Li2 Nb1 O6 Sb1(010) surface (Amm2, no. 38), slab thickness = 6.6 Å by PW91 (remark: doubtful: it includes the strain energy of another functional's geometry) => surface energy 0.08 J/m²
Co2 Ge1 Ni2 Si3 V4 (Fmm2, no. 42) by GGA-PBE => largest spin moment on one atom 0.463 μB, energy of mixing from V2CoNiSi2 and V2CoNiGe2 in the P-4m2 structure -0.003 meV/atom
VTiCN (R3m), (11-20) surface, 7.4 Å film by GGA-PBEsol => surface energy 3.13 J/m²
rock-salt BaTe (Fm-3m), (110) surface, 7.4 Å film by GGA-PBEsol => surface energy 0.60 J/m²
B3 BeS(110) surface, slab thickness = 5.2 Å by GGA-PBE => ionization potential 6.51 eV
AgCuNiSn (F-43m), (110) surface, 8.9 Å film by GGA-PBE => mean distance to the nearest neighbour 2.631 Å, distance between the film's outermost nuclei 7.469 Å, shortest distance between two atoms 2.575 Å
Cd2ZrO4 (cadmium zirconium oxide) (Fd-3m, no. 227), neutral missing O atom, 28-atom cell, μ_i = μ_i(pure element) by SCAN (remark: doubtful: it includes the strain energy of another functional's geometry) => formation energy 4.78 eV
AlGaSb2 (aluminum gallium antimonide) (P3m1, no. 156) by GGA-PBEsol => elastic constant C44 22.99 GPa, Poisson's ratio (Hill average) 0.266, longitudinal speed of sound in a polycrystal 4.324 km/s, transverse speed of sound in a polycrystal 2.440 km/s, elastic Debye temperature 263.5 K
Al7 As5 P2 (R3m, no. 160), Sn dopant on an As site (site 4 of 5), 1 out of 15 by GGA-PBEsol (remark: doubtful: the moment doesn't fit the electron count, so bands are partly filled on this k-mesh) => net spin moment of the cell 0.555 μB, largest spin moment on one atom 0.173 μB
Ge1 S2 Se2 Sn1 (C2/m, no. 12) by GLLB-SC => mean electron effective mass 0.46 electron masses
Ge2 Ir1 Ni3 Si2(100) surface (I4mm, no. 107), slab thickness = 4.6 Å by GGA-PBE (remark: doubtful) => density of states within about 0.2 eV of the Fermi level 0.437 states/eV per atom
H1 Li4 N1(110) surface (I41/a, no. 88), slab thickness = 6.8 Å by HSE06@PBE => calculated band gap 2.73 eV
MnFe2Co (Imm2), (010) surface, 6.0 Å film by r²SCAN => net magnetic moment 2.78 μB per atom
AlCu2InO4 (aluminum copper indium oxide) (P-3m1, no. 164) by GGA-PBE => lattice constant a 3.110 Å, lattice constant c 11.64 Å, density 5.668 g/cm³, mean distance to the nearest neighbour 1.916 Å, shortest distance between two atoms 1.858 Å
Al1 As4 Ga4 P1(100) surface (I-4m2, no. 119), slab thickness = 4.0 Å by HSE => calculated band gap 2.35 eV
O7 Sc1 Si2 Y1 (C2, no. 5), N dopant on an O site (site 4 of 4), 7.14% N-doped by GGA-PBEsol => net spin moment of the cell 1 μB
O10 Sb1 Ta3 (Pm, no. 6) by WC => calculated widest gap near the Fermi level 1.043 eV, calculated gap between filled and empty levels 1.043 eV
MgZnO2 (magnesium zinc oxide) (Pmn21, no. 31), (100) facet, slab thickness = 4.9 Å by GGA-PBEsol => ionization potential 5.69 eV
Ta2O5 (tantalum oxide) (Cmmm, no. 65), (010) facet, slab thickness = 19.4 Å by DFT-LDA => calculated smallest direct gap 1.912 eV [measured: bulk Ta2O5 (Amm2): band gap 4.0 eV (powder, diffuse reflectance)]
PtS (platinum sulfide) (P42/mmc, no. 131) by PBE0 => calculated widest gap near the Fermi level 2.331 eV, calculated gap between filled and empty levels 2.331 eV [measured: optical gap 0.8 eV (tetragonal, B17, polycrystal)]
Ge3 P8 Sn3 (P-6, no. 174) by revPBE => calculated band gap 0.00 eV
Se3 Te1 Zr2 (Cm, no. 8), two-dimensional (2D) nanosheet, 1L by r²SCAN => work function 5.11 eV
TiTaAl4 intermetallic (Amm2, no. 38), (010) facet, slab thickness = 5.8 Å by DFT-LDA => surface energy 2.04 J/m²
Ge2SiC (P3m1), (11-20) surface, 3.5 Å film by GGA-PBEsol => work function 4.46 eV
Cu (I4/mmm, no. 139), neutral monovacancy, -0.8% biaxial strain in the (001) plane, 27-atom supercell by GGA-PBE (remark: doubtful) => density of states within about 0.4 eV of the Fermi level 0.310 states/eV per atom
As3 In4 Sb1 (P-43m, no. 215) by PET-OMat-S (machine-learned potential) => shear modulus (Hill average) 22.87 GPa, Young's modulus (Hill average) 58.70 GPa, energy of mixing from InSb and InAs in the F-43m structure 13.88 meV/atom, Poisson's ratio (Hill average) 0.283, Vickers hardness (empirical estimate) 3.454 GPa, longitudinal speed of sound in a polycrystal 3.764 km/s
zinc-blende ZnSe (F-43m, no. 216) by HSE06@PBE => calculated band gap 2.13 eV [measured: band gap 2.69 eV (bulk, UV-Vis absorption)]
Ru2IrNi2Al5 intermetallic (P4mm, no. 99) by PET-OMat-S (machine-learned potential) => volume 13.0 Å³ per atom
As1 Ir2 S2 Sb1(001) surface (P21, no. 4), slab thickness = 11.8 Å by GGA-PBEsol => calculated smallest direct gap 0.471 eV
2-MnP4(010) surface, slab thickness = 21.7 Å by GGA-PBE (remark: doubtful) => surface energy 0.85 J/m²
MoS2 (molybdenum sulfide), two-dimensional (2D) nanosheet by HSE => calculated band gap 2.31 eV
Ge3 S1 Se1 Te1 (Cm, no. 8) by MACE-MPA-0 (machine-learned potential) => lowest optical phonon at the zone centre (negative if imaginary) 37.80 cm⁻¹